DFT results

With r²SCAN, we obtain for Cs2Li2ZnF6 (R-3m, rhombohedral) a main component Vzz of the EFG tensor at Cs of 6.28 ×10²¹ V/m², an electric field gradient asymmetry η at the cesium nucleus of 0.00, a magnitude of CQ(Cs) of 0.521 MHz, a highest Cs NQR frequency of 0.112 MHz, a main component Vzz of the EFG tensor at Li of 0.46 ×10²¹ V/m² and an electric field gradient asymmetry η at the lithium nucleus of 0.00.
Calculations on Rb2Pu2ZrTe6 (C2/m, monoclinic) with r²SCAN+rVV10 yield a mean Bader charge on rubidium atoms of 0.79 e, a mean Bader charge on plutonium atoms of 1.60 e, a mean Bader charge on zirconium atoms of 1.86 e and a mean Bader charge on tellurium atoms of -1.11 e.
With r²SCAN+U, we obtain for CaLaFeTiO6 (Pc, monoclinic) a mean Bader charge on calcium atoms of 1.61 e, a mean Bader charge on lanthanum atoms of 2.15 e, a mean Bader charge on iron atoms of 1.92 e, a mean Bader charge on titanium atoms of 2.36 e and a mean Bader charge on oxygen atoms of -1.34 e.
Calculations on Pd4Au4In (I4/mmm, tetragonal) with r²SCAN yield a 11 component of the elastic stiffness tensor in Voigt notation of 201 GPa, a 12 component of the elastic stiffness tensor in Voigt notation of 124 GPa, a 13 component of the elastic stiffness tensor in Voigt notation of 152 GPa, a 33 component of the elastic stiffness tensor in Voigt notation of 189 GPa, a 44 component of the elastic stiffness tensor in Voigt notation of 59.7 GPa and a 66 component of the elastic stiffness tensor in Voigt notation of 31.2 GPa.
With r²SCAN+U, we obtain for AgMgCrF6 (P-31c, trigonal) a 11 component of the elastic stiffness tensor in Voigt notation of 113 GPa, a 12 component of the elastic stiffness tensor in Voigt notation of 62.4 GPa, a 13 component of the elastic stiffness tensor in Voigt notation of 41.4 GPa, a 33 component of the elastic stiffness tensor in Voigt notation of 53.2 GPa, a 44 component of the elastic stiffness tensor in Voigt notation of 15.8 GPa and a 15 component of the elastic stiffness tensor in Voigt notation of 5.7 GPa.
With r²SCAN, we obtain for Ni5RuAl6 (Cmmm, orthorhombic) an avg. Bader vol. (Ni) of 17.3 Å³, an avg. Bader vol. (Ru) of 24.4 Å³ and an avg. Bader vol. (Al) of 5.6 Å³.
Calculations on CdPuF5 (C2/c, monoclinic) with r²SCAN+U yield a main component Vzz of the EFG tensor at Cd of 10.1 ×10²¹ V/m² and an electric field gradient asymmetry η at the cadmium nucleus of 0.19.
Calculations on CdCN2 (cadmium cyanamide) (R-3m, rhombohedral) with r²SCAN yield a magnitude of CQ(N) of 0.649 MHz and a highest N NQR frequency of 0.487 MHz.
With r²SCAN+rVV10, we obtain for CaSb2P (P4mm, tetragonal) an unscreened free-electron (Drude) plasma energy of 4.72 eV, a minimum principal-axis bare plasma energy ħω_p,min of 1.27 eV, a first (lowest) plasmon energy of 15.09 eV, a percentage of solar radiation absorbed by an opaque slab of 50 %, a T_lum (film thickness 10 nm) of 42 % and a width of the hyperbolic region of 1.01 eV.
With r²SCAN, we obtain for Y4ZrRh3 (I4/mcm) a Zr–Rh nearest-neighbor distance of 2.73 angstrom and an Y–Rh nearest-neighbor distance of 2.90 angstrom.
With r²SCAN, we obtain for CoRh2InB (P4/mmm, tetragonal) a net spin moment of 0.03 Bohr magnetons per atom.
With r²SCAN, we obtain for KMo2O2Cl6 (C2/m, monoclinic) an average molybdenum spin moment with its induced spin polarisation included of 1.48 μB.
Calculations on TlAsO2 (Cc, monoclinic) with r²SCAN+rVV10 yield a valence-band density-of-states effective mass of 5.6 m0, an effective density of states for holes at T = 300 K of 3.3e+20 per cm³ and a valence-band separation Ev1 − Ev2 of 0.32 eV.
With r²SCAN, we obtain for Sr5MgIn4 (P4/mmm, tetragonal) an unscreened free-electron (Drude) plasma energy of 4.64 eV, a minimum principal-axis bare plasma energy ħω_p,min of 3.76 eV, a first (lowest) plasmon energy of 9.92 eV, a −ε1/ε2 at 633 nm of 0.59, a percentage of solar radiation absorbed by an opaque slab of 34 % and a T_lum (film thickness 10 nm) of 37 %.
Calculations on NaTl2CeI6 (R3, rhombohedral) with r²SCAN+U yield a volume per atom of 45.4 Å³ per atom.
With r²SCAN+rVV10, we obtain for LiTlCa2Cl6 (R3, rhombohedral) a Li–Cl nearest-neighbor distance of 2.64 angstrom, a Ca–Cl nearest-neighbor distance of 2.69 angstrom and a Tl–Cl nearest-neighbor distance of 3.03 angstrom.
With r²SCAN+rVV10, we obtain for HfTe4Br6 (P-1) a main component Vzz of the EFG tensor at Hf of -7.15 ×10²¹ V/m², an electric field gradient asymmetry η at the hafnium nucleus of 0.10, a magnitude of CQ(Hf) of 582 MHz and a highest Hf NQR frequency of 125 MHz.
With r²SCAN, we obtain for Y8RuZn2 (C2/m) a 11 component of the elastic stiffness tensor in Voigt notation of 87.5 GPa, a 12 component of the elastic stiffness tensor in Voigt notation of 38.5 GPa, a 13 component of the elastic stiffness tensor in Voigt notation of 43.7 GPa, a 22 component of the elastic stiffness tensor in Voigt notation of 82.6 GPa, a 23 component of the elastic stiffness tensor in Voigt notation of 37.3 GPa and a 33 component of the elastic stiffness tensor in Voigt notation of 85.9 GPa.
With r²SCAN, we obtain for K3Eu(BO3)2 (Pnnm, orthorhombic) a volume per atom of 15.2 Å³ per atom.
Calculations on YIr3 (R-3m, rhombohedral) with r²SCAN yield a DOS at EF with SOC of 0.88 per eV per atom and an E_coh (SOC) of 6.46 eV atom⁻¹.
With r²SCAN shifted to the HSE06 gap, we obtain for La2(CN2)3 (C2/m) a refractive index n along [010] at λ = 589 nm of 1.81, a n (λ = 589 nm, E at 3° to a) of 1.85 and a refractive index at 589 nm nearly normal to the ab plane of 2.61.
With r²SCAN+rVV10, we obtain for C22H32CdN12O10 (P-1, triclinic) a formation energy from the elements of -0.36 eV atom⁻¹.
With r²SCAN+rVV10, we obtain for C4H6S3 (P21/c, monoclinic) an electron effective mass along a of 1.6 m0 and an electron mass parallel to the b-axis of 4.9 m0.
Calculations on MgZrZn17 (R3m, rhombohedral) with r²SCAN yield an abs. cross section per particle volume (small sphere in water, 400–700 nm) of 7.9 μm²/μm³ and an abs. cross section per particle volume (small sphere in water, 700–1350 nm) of 3.3 μm²/μm³.
Calculations on Cs2TiTe3 (Cmcm, orthorhombic) with r²SCAN+rVV10 yield a conduction-band effective mass of 0.78 m0.
With r²SCAN+SOC, we obtain for ZnIn2Se4 (zinc indium selenide) (Fd-3m, cubic) an Eg (r2SCAN+SOC) of 0.77 eV. In the lab, ZnIn2Se4 (I-4) shows a band gap of 1.82 eV.
With r²SCAN, we obtain for Mg4In2Bi (Cmcm) a DOS at EF with SOC of 0.38 per eV per atom.
With r²SCAN+rVV10, we obtain for C14H18ClNO2 (P-1, triclinic) an electron density-of-states effective mass of 6.0 m0, an effective conduction band density of states (300 K) of 3.7e+20 per cm³, an energy difference between the first and second conduction bands of 0.07 eV, a hole effective mass mh* of 6.2 m0, a valence-band density-of-states effective mass of 7.2 m0 and an effective density of states for holes at T = 300 K of 4.8e+20 per cm³.
With r²SCAN, we obtain for Hf4Ga3Al (Pmm2, orthorhombic) (remark: metallic, and in good metals electrons carry most of the heat) a K/G of 1.71, a compressional wave velocity of 4.66 km s⁻¹, a sound velocity vT (shear mode) of 2.67 km s⁻¹, an average elastic wave velocity vm of 2.97 km s⁻¹, a ΘD of 333 K and a κ_min of 0.79 W m-1 K-1.
Calculations on CdAu2F12 (C2/c, monoclinic) with r²SCAN yield an electron occupation of the 4d subshell per cadmium atom of 9.9, a centre of gravity of the occupied Cd 4d states with respect to the top of the valence band of -5.28 eV, an electron occupation of the 5d subshell per gold atom of 7.9, a centre of gravity of the occupied Au 5d states with respect to the top of the valence band of -5.00 eV, an electron occupation of the 2p subshell per fluorine atom of 5.5 and a centre of gravity of the occupied F 2p states with respect to the top of the valence band of -2.17 eV.
Calculations on NiAmAtO6 (P312, trigonal) with r²SCAN+U yield an avg. Bader vol. (Ni) of 8.6 Å³, an avg. Bader vol. (Am) of 15.3 Å³, an avg. Bader vol. (At) of 13.9 Å³ and an avg. Bader vol. (O) of 13.3 Å³.
Calculations on In4Ga5Sn (P4/nmm, tetragonal) with r²SCAN yield an electron occupation of the 5s subshell per indium atom of 1.2, an indium 5s band centre (filled states only, Fermi level at zero) of -4.97 eV, an electron occupation of the 5p subshell per indium atom of 1.8, an indium 5p band centre (filled states only, Fermi level at zero) of -3.50 eV, an electron occupation of the 4s subshell per gallium atom of 1.1 and a gallium 4s band centre (filled states only, Fermi level at zero) of -6.18 eV.